Calculated properties

| Compound | Symmetry | experiment | Functional | Result |
|---|---|---|---|---|
| rhombohedral Na2Pt(BO3)2 | R-3 | - | r2SCAN shifted to the HSE06 gap | long-wavelength refractive index 1.97; high-frequency dielectric constant ε∞ 3.87; RI at 589 nm 2.03; long-wavelength Δn 0.198; optical birefringence at 589 nm 0.235; Abbe number (νd) 19 |
| orthorhombic Ba4AgCuO6 | Cmcm | - | r2SCAN shifted to the HSE06 gap | long-wavelength refractive index 2.27; high-frequency dielectric constant ε∞ 5.16; RI at 589 nm 2.63; long-wavelength Δn 0.095; optical birefringence at 589 nm 0.316; optical absorption edge at 1 μm⁻¹ (direct transitions only) 2.42 eV |
| InSeS | P21/c | - | r2SCAN+rVV10 shifted to the HSE06 gap | long-wavelength refractive index 2.69; high-frequency dielectric constant ε∞ 7.24; RI at 589 nm 2.99; long-wavelength Δn 0.148; optical birefringence at 589 nm 0.272; optical absorption edge at 1 μm⁻¹ (direct transitions only) 2.49 eV |
| tetragonal IrTaO4 | I4_1md | - | r2SCAN shifted to the HSE06 gap | long-wavelength refractive index 2.60; high-frequency dielectric constant ε∞ 6.74; RI at 589 nm 2.80; long-wavelength Δn 0.049; optical birefringence at 589 nm 0.007; optical absorption edge at 1 μm⁻¹ (direct transitions only) 2.60 eV |
| monoclinic CaLaTi2O6 | P2 | - | r2SCAN+U shifted to the HSE06 gap | long-wavelength refractive index 2.66; high-frequency dielectric constant ε∞ 7.08; RI at 589 nm 1.59; long-wavelength Δn 0.442; optical birefringence at 589 nm 0.835; optical absorption edge at 1 μm⁻¹ (direct transitions only) 1.13 eV |
| tetragonal Mg2HgZnSe4 | I-42m | - | r2SCAN+rVV10 shifted to the HSE06 gap | long-wavelength refractive index 2.41; high-frequency dielectric constant ε∞ 5.79; RI at 589 nm 2.69; long-wavelength Δn 0.050; optical birefringence at 589 nm 0.115; optical absorption edge at 1 μm⁻¹ (direct transitions only) 2.16 eV |
| monoclinic NiSeO4 (nickel selenate) | C2/c | - | r2SCAN+U shifted to the HSE06 gap | long-wavelength refractive index 1.76; high-frequency dielectric constant ε∞ 3.12; RI at 589 nm 1.79; long-wavelength Δn 0.114; optical birefringence at 589 nm 0.119; Abbe number (νd) 36 |
| tetragonal SeO2 (selenium dioxide) | P4_12_12 | SeO2 (P42/mbc): refractive index 1.76 (at 589 nm), size of the birefringence 0.03 (at 589 nm) | r2SCAN shifted to the HSE06 gap | long-wavelength refractive index 2.13; high-frequency dielectric constant ε∞ 4.52; RI at 589 nm 2.21; long-wavelength Δn 0.132; optical birefringence at 589 nm 0.137; Abbe number (νd) 17 |
| monoclinic LiUSiO5 | C2/c | - | r2SCAN+U shifted to the HSE06 gap | long-wavelength refractive index 1.80; high-frequency dielectric constant ε∞ 3.24; RI at 589 nm 1.83; long-wavelength Δn 0.061; optical birefringence at 589 nm 0.066; Abbe number (νd) 35 |
| tetragonal Na2BaU2O7 | I4/mmm | - | r2SCAN+U shifted to the HSE06 gap | long-wavelength refractive index 1.94; high-frequency dielectric constant ε∞ 3.75; RI at 589 nm 1.98; long-wavelength Δn 0.042; optical birefringence at 589 nm 0.040; Abbe number (νd) 31 |
| Na3HfV2Se6 | C2/m | - | r2SCAN shifted to the HSE06 gap | long-wavelength refractive index 2.75; high-frequency dielectric constant ε∞ 7.55; RI at 589 nm 2.63; long-wavelength Δn 0.699; optical birefringence at 589 nm 0.493; optical absorption edge at 1 μm⁻¹ (direct transitions only) 1.29 eV |
| trigonal AgBiZnF6 | P-31c | - | r2SCAN shifted to the HSE06 gap | long-wavelength refractive index 1.65; high-frequency dielectric constant ε∞ 2.73; RI at 589 nm 1.68; long-wavelength Δn 0.056; optical birefringence at 589 nm 0.058; Abbe number (νd) 40 |
| Ac3PaP2N8 | P-3m1 | - | r2SCAN shifted to the HSE06 gap | long-wavelength refractive index 2.48; high-frequency dielectric constant ε∞ 6.14; RI at 589 nm 2.59; long-wavelength Δn 0.069; optical birefringence at 589 nm 0.066; Abbe number (νd) 17 |
| rhombohedral CaRuF6 | R-3 | - | r2SCAN shifted to the HSE06 gap | long-wavelength refractive index 1.56; high-frequency dielectric constant ε∞ 2.45; RI at 589 nm 1.60; long-wavelength Δn 0.023; optical birefringence at 589 nm 0.035; optical absorption edge at 1 μm⁻¹ (direct transitions only) 2.53 eV |
| type-V clathrate silicon | - | Si (Fd-3m): refractive index 3.42 (at 4000 nm), electronic permittivity 12 | r2SCAN shifted to the HSE06 gap | long-wavelength refractive index 3.03; high-frequency dielectric constant ε∞ 9.16; RI at 589 nm 3.38; long-wavelength Δn 0.012; optical birefringence at 589 nm 0.021; optical absorption edge at 1 μm⁻¹ (direct transitions only) 2.45 eV |
| PbInCl3 | R-3 | - | r2SCAN shifted to the HSE06 gap with spin–orbit coupling | long-wavelength refractive index 2.19; high-frequency dielectric constant ε∞ 4.78; RI at 589 nm 2.34; long-wavelength Δn 0.085; optical birefringence at 589 nm 0.151; Abbe number (νd) 7.6 |
| monoclinic Cs2LiCr(CN)6 (dicesium lithium hexacyanochromate(III)) | P2_1/c | - | r2SCAN shifted to the HSE06 gap | long-wavelength refractive index 1.63; high-frequency dielectric constant ε∞ 2.66; RI at 589 nm 1.65; long-wavelength Δn 0.005; optical birefringence at 589 nm 0.006; Abbe number (νd) 42 |
| monoclinic Na3ErTm2S6 | C2/m | - | r2SCAN shifted to the HSE06 gap | long-wavelength refractive index 2.20; high-frequency dielectric constant ε∞ 4.86; RI at 589 nm 2.30; long-wavelength Δn 0.110; optical birefringence at 589 nm 0.135; Abbe number (νd) 17 |
| rhombohedral Bi2CdHfO6 | R3 | - | r2SCAN shifted to the HSE06 gap with spin–orbit coupling | long-wavelength refractive index 2.31; high-frequency dielectric constant ε∞ 5.32; RI at 589 nm 2.41; long-wavelength Δn 0.078; optical birefringence at 589 nm 0.101; Abbe number (νd) 16 |
| tetragonal CaZnF4 | I4_1/amd | CaZnF4 (I41/a): refractive index 1.465 (at 589 nm, middle principal value) | r2SCAN shifted to the HSE06 gap | long-wavelength refractive index 1.42; high-frequency dielectric constant ε∞ 2.02; RI at 589 nm 1.43; long-wavelength Δn 0.023; optical birefringence at 589 nm 0.024; Abbe number (νd) 91 |
| orthorhombic Li2NiCl5 | Cmcm | - | r2SCAN+U+rVV10 shifted to the HSE06 gap | long-wavelength refractive index 2.42; high-frequency dielectric constant ε∞ 5.84; RI at 589 nm 1.84; long-wavelength Δn 0.877; optical birefringence at 589 nm 0.160; optical absorption edge at 1 μm⁻¹ (direct transitions only) 1.25 eV |
| monoclinic Bi2SnF8 | C2/m | - | r2SCAN shifted to the HSE06 gap | long-wavelength refractive index 1.86; high-frequency dielectric constant ε∞ 3.45; RI at 589 nm 1.89; long-wavelength Δn 0.029; optical birefringence at 589 nm 0.028; Abbe number (νd) 33 |
| trigonal KNaZn2P2 | P-3m1 | - | r2SCAN shifted to the HSE06 gap | long-wavelength refractive index 2.68; high-frequency dielectric constant ε∞ 7.21; RI at 589 nm 3.09; long-wavelength Δn 0.558; optical birefringence at 589 nm 0.812; optical absorption edge at 1 μm⁻¹ (direct transitions only) 1.85 eV |
| CsSbBrF3 | P-1 | - | r2SCAN shifted to the HSE06 gap | long-wavelength refractive index 1.74; high-frequency dielectric constant ε∞ 3.02; RI at 589 nm 1.78; long-wavelength Δn 0.151; optical birefringence at 589 nm 0.176; Abbe number (νd) 25 |